DFT results

r2SCAN+SOC gives trigonal Ga2Al2N3P (space group P3m1, No. 156) a mean atomic volume of 12.8 Å^3/atom.
DFT-HSE06 predicts that V6CN2 (space group P312) has a formation enthalpy of -0.96 eV per atom.
DFT-HSE06 predicts that BaSrZnSi (space group R3m) has a calculated bandgap energy of 0.00 eV.
vdW-DF3-opt2 predicts that tetragonal Ti3Zn2Al (space group P4/mmm, No. 123) has an average DOS within approximately ±0.2 eV of the Fermi level of 0.982 states/eV per atom.
WC predicts that WAlO4 (space group C2/m) has a calculated lowest direct band-gap energy E_dir of 1.151 eV.
DFT-r2SCAN predicts that orthorhombic indium niobate (InNbO4) (space group P2_12_12, No. 18) (remark: without LO-TO splitting) has a highest Γ-point phonon frequency of 804 cm-1. Measurements on InNbO4 (P2/c) find a highest zone-centre phonon of 817 cm⁻¹ (powder, Raman spectroscopy).
DFT-PBEsol gives trigonal Fr2ZnCdI6 (space group P-3m1, No. 164) a harmonic mean of the directional hole effective masses of 0.730 m_0, a second-order elastic constant C11 of 23.37 GPa, a second-order elastic constant C12 of 8.94 GPa, a second-order elastic constant C13 of 4.39 GPa and a second-order elastic constant C33 of 28.91 GPa.
DFT-PBEsol gives tetragonal Zr2Al (space group I4/mmm, No. 139) (using the Ti2Al cell parameters) a ρλ figure of merit for basal-plane transport of 7.378 10⁻¹⁶ Ω m² and a product of resistivity and electron mean free path along the c direction of 15.06 10⁻¹⁶ Ω m².
Stillinger-Weber (force field) gives monoclinic CdHgZn3S3Te2 (space group Cm, No. 8) a mean atomic volume of 25.0 Å^3/atom.
DFT-r2SCAN predicts that orthorhombic CaO3 (space group Aea2, No. 41) (+1.5% (001) biaxial strain, out-of-plane dimension fixed) has a static εr of 9.2.
DFT-PBEsol predicts that orthorhombic Pb2HfTiO6 (space group Imm2, No. 44) (external pressure of 8 GPa) (remark: without LO-TO splitting) has a highest Γ-point phonon frequency of 845 cm-1.
PET-OMat-S (machine-learned potential) gives hexagonal TiRuAs (space group P-62m, No. 189) an arithmetic mean of the Voigt and Reuss shear moduli of 71.16 GPa, a Young's modulus E in the Hill approximation of 189.4 GPa, a second-order elastic constant C11 of 301.4 GPa, a second-order elastic constant C12 of 135.3 GPa, a second-order elastic constant C13 of 135.3 GPa and a second-order elastic constant C33 of 267.7 GPa.